When Hf3MoSi4 (Pm) is calculated with DFT-PBE, the volume is 16.5 Å³/atom.
When HfNb2VO8 (Cmmm) (-0.8% [001] uniaxial strain) is calculated with SevenNet-l3i5 (machine-learned potential), the volume is 12.2 Å³/atom.
We ran DFT-PBEsol on ordered Ba0.5Ca0.5NbO3 (P4/mmm) (pressurized to 10 GPa) and found that its volume is 12.4 Å³/atom.
When D019 V3Sn (P63/mmc) is calculated with CHGNet 0.3.0 (machine-learned potential), the volume is 15.6 Å³/atom. Experimentally, V3Sn (P63/mmc) has a volume of 15.99 Å³/atom (diffraction).
We ran MACE-MPA-0 (machine-learned potential) on TiTa2NbO8 (Cmmm) and found that its volume is 11.8 Å³/atom.
We ran PBEsol+D3(BJ)-ATM on SiCO4 (Cmmm) (pressurized to 20 GPa) and found that its volume is 6.5 Å³/atom.
When ordered Hf0.4Ti0.6N (I4/mmm) (+1.2% [001] uniaxial strain) is calculated with PET-OMat-S (machine-learned potential), the volume is 10.6 Å³/atom.
When PbSi2C2Sn (P3m1) (-1.2% [0001] uniaxial strain) is calculated with rev-vdW-DF2, the volume is 16.5 Å³/atom.
When KLiTe (P4/nmm) (+2% (001) biaxial strain) is calculated with DFT-PBE, the volume is 31.0 Å³/atom. Experimentally, unstrained KLiTe (P4/nmm) has a volume of 30.12 Å³/atom (diffraction).
When Mg2TiCrO6 (P4/mmm) is calculated with DFT-PBE, the volume is 10.8 Å³/atom.
We ran DFT-PBEsol on YAP (YAlO3) and found that its volume is 10.1 Å³/atom. In experiments on YAlO3 (P63/mmc), the volume is 12.34 Å³/atom (diffraction).
We ran DFT-PBE on In2Ga5AlN8 (P3m1) (-1.6% biaxial strain in the (0001) plane) and found that its volume is 12.4 Å³/atom.
When NaNbOH3 (P-1) is calculated with SevenNet-l3i5 (machine-learned potential) (remark: doubtful: it relaxed to a cell whose proportions differ from the given one's by over 8%), the volume is 11.9 Å³/atom.
When NiAs-type CrSb (P63/mmc) (+2% uniaxial strain along [11-20]) is calculated with PET-OMat-S (machine-learned potential), the volume is 20.6 Å³/atom. When unstrained CrSb (P63/mmc) is measured, the volume is 19.88 Å³/atom (diffraction).
We ran DFT-r2SCAN on Ti7NiSi8 (Pm) (-2.4% biaxial strain in the (001) plane) and found that its volume is 14.0 Å³/atom.
When PtNiSi2 (Pmn21) (+1.6% (100) biaxial strain) is calculated with DFT-PBE, the volume is 14.0 Å³/atom.